spinel HgIn2S4: theory against experiment

Density. Calculations give 5.755 g/cm³ with DFT (PBEsol), 5.489 g/cm³ with DFT (PBE), 5.74 g/cm³ with r2SCAN+rVV10, 5.66 g/cm³ with r2SCAN meta-GGA and 5.69 g/cm³ with HSE06 hybrid DFT. In the lab it is 5.79 g/cm³ (spinel) and 5.815 g/cm³ (spinel, X-ray density).

Volume. Calculations give 23.06 Å³/atom with r2SCAN+D3, 23.27 Å³/atom with HSE06 hybrid DFT, 24.1 Å³/atom with DFT (PBE), 24.54 Å³/atom with BEEF-vdW, 22.32 Å³/atom with DFT-LDA, 23.13 Å³/atom with r2SCAN+D4, 23.24 Å³/atom with PBE0, 23.09 Å³/atom with r2SCAN+rVV10, 23.19 Å³/atom with r2SCANh, 22.96 Å³/atom with DFT (PBEsol), 23.31 Å³/atom with MS2, 23.4 Å³/atom with r2SCAN meta-GGA, 23.32 Å³/atom with PET-MAD-S 1.6 (machine-learned potential) and 23.19 Å³/atom with vdW-DF-cx. In the lab it is 22.57 Å³/atom (diffraction).

Lattice constant a. Calculations give 11.14 Å with revPBE, 10.9 Å with r2SCAN+D4, 11.05 Å with DFT (PBE), 11.1 Å with rVV10, 10.92 Å with HSE06 hybrid DFT, 10.87 Å with DFT (PBEsol), 10.98 Å with rev-vdW-DF2, 10.93 Å with MS2, 10.9 Å with AM05, 10.87 Å with r2SCAN0, 11.11 Å with B3LYP, 10.77 Å with DFT-LDA, 10.92 Å with PBE0 and 10.94 Å with r2SCAN meta-GGA. In the lab it is 10.812 Å and 10.83 Å (spinel).